Calculated properties

SevenNet-l3i5 (machine-learned potential) run on Sc6Zn6SnGe2 [C2/m] finished: G_Hill = 28.63 GPa, E_Hill = 77.49 GPa, Poisson's ratio (Voigt–Reuss–Hill average) = 0.353, aggregate compressional wave velocity V_P = 4.716 km s⁻¹, transverse sound velocity v_t of the polycrystalline aggregate = 2.246 km s⁻¹, Debye temperature from elastic constants = 286.7 K
PBEsol run on Mg2ZrCu4Ge [P4/mmm] finished: minimum optical phonon frequency ω_min at the Γ point (imaginary modes negative) = 69.65 1/cm
r²SCAN run on YMn3Ga9 [No. 12], +1.5% uniaxial strain along [001] (remark: doubtful) finished: strain energy per atom = 1.112 meV/atom, tension-positive uniaxial stress = 1.428 GPa
EAM (force field) run on Ti3Mo5 [No. 44] finished: minimum optical phonon frequency ω_min at the Γ point (imaginary modes negative) = 91.59 1/cm
PET-MAD-S 1.6 (machine-learned potential) run on WC-type molybdenum phosphide, -1% biaxial strain in the (11-20) plane finished: volume per atom = 14 A^3/atom; vs measured: unstrained MoP (P-6m2): volume 14.35 Å³/atom (diffraction)
PBEsol run on NiAl7 [No. 139] (remark: doubtful) finished: D(E) averaged from about 0.2 eV below to about 0.2 eV above E_F = 0.323 states/eV per atom
PBEsol run on La3GeS2 [No. 15] finished: volume per atom = 26 A^3/atom
PBEsol run on Hf2Ti4NiSb [No. 6], +1.6% biaxial strain in the (100) plane, other dimensions held finished: computed energy gap = 0.0 eV
HSE06 run on LaAu [No. 194], on the lattice of LaPt finished: D(E) averaged from about 0.2 eV below to about 0.2 eV above E_F = 1.024 states/eV per atom, average band velocity magnitude at E_F = 3.045 10⁵ m/s
r²SCAN run on Ba2TlPCl2 [No. 187], -0.75% uniaxial strain along [1-100] finished: strain energy per atom = 0.226 meV/atom, tension-positive uniaxial stress = -0.229 GPa
r2SCAN0 run on Cd2Zn4S5Te [P3], -4.5% biaxial strain in the (0001) plane finished: computed minimum vertical band gap = 3.485 eV
r²SCAN run on AlNb2Mo [No. 123] finished: theoretical density = 7.622 g/cm3, nearest-neighbor distance averaged over all atoms = 2.790 Å, unit-cell parameter a = 3.328 Å, lattice parameter c = 6.073 Å, shortest interatomic distance involving Mo = 2.780 Å
PBEsol run on V2Co3 [No. 63] finished: D(E) averaged from about 0.2 eV below to about 0.2 eV above E_F = 1.227 states/eV per atom, G_Hill = 56.85 GPa, E_Hill = 158.0 GPa, Poisson's ratio (Voigt–Reuss–Hill average) = 0.390, aggregate compressional wave velocity V_P = 6.130 km s⁻¹, transverse sound velocity v_t of the polycrystalline aggregate = 2.606 km s⁻¹
PET-OMat-S (machine-learned potential) run on Mn2FePtNi4Pd4 [P1] finished: volume per atom = 13 A^3/atom
r²SCAN run on Ag2MgZrSeS3 [Pm] finished: G_Hill = 20.20 GPa, E_Hill = 52.74 GPa, Poisson's ratio (Voigt–Reuss–Hill average) = 0.306, aggregate compressional wave velocity V_P = 3.881 km s⁻¹, transverse sound velocity v_t of the polycrystalline aggregate = 2.053 km s⁻¹
rev-vdW-DF2 run on Ta3TiC2Si2 [No. 156] finished: D(E) averaged from about 0.2 eV below to about 0.2 eV above E_F = 0.414 states/eV per atom
HSE06+D3 run on fcc argon, at 1.5 GPa finished: computed minimum vertical band gap = 10.52 eV; vs measured: Ar (fcc, Fm-3m) at ambient pressure: band gap 14.15 eV
r2SCAN+rVV10 run on AlBNSb [No. 156] finished: theoretical density = 5.123 g/cm3, nearest-neighbor distance averaged over all atoms = 1.959 Å, unit-cell parameter a = 3.129 Å, lattice parameter c = 19.91 Å, average distance from the Sb site to the atoms in its nearest-neighbour shell = 2.267 Å
PBEsol run on BeCu2SiSe4 [No. 38] (remark: doubtful: it relaxed to a cell whose proportions differ from the given one's by over 8%) finished: D(E) averaged from about 0.4 eV below to about 0.4 eV above E_F = 0.195 states/eV per atom, relative energy E_rel (reference: I-42m ordering) = 36.08 meV/atom
PBEsol run on Ti4InC2O [No. 187] finished: compression modulus = 177 GPa
HSE06 run on lithium niobate (LiNbO3) [No. 160] finished: compression modulus = 137 GPa; vs measured: LiNbO3 (R3c): bulk modulus 112 GPa
PBEsol run on Mn2GeSe4 [No. 121], -1.6% uniaxial strain along [001] finished: unit-cell parameter a = 5.575 Å, lattice parameter c = 10.81 Å, theoretical density = 4.925 g/cm3, nearest-neighbor distance averaged over all atoms = 2.408 Å, shortest bond length from Ge to its first coordination sphere = 2.393 Å, d_max from Ge to its first coordination shell = 2.393 Å; vs measured: unstrained Mn2GeSe4 (orthorhombic): density 5.062 g/cm³ (X-ray density from lattice parameters)
r²SCAN run on YBiO2Se [No. 63], -1.2% biaxial strain in the (100) plane finished: CBM effective mass = 0.57 m_e
HSE06 run on Ta9Cu [No. 65] finished: computed energy gap = 0.0 eV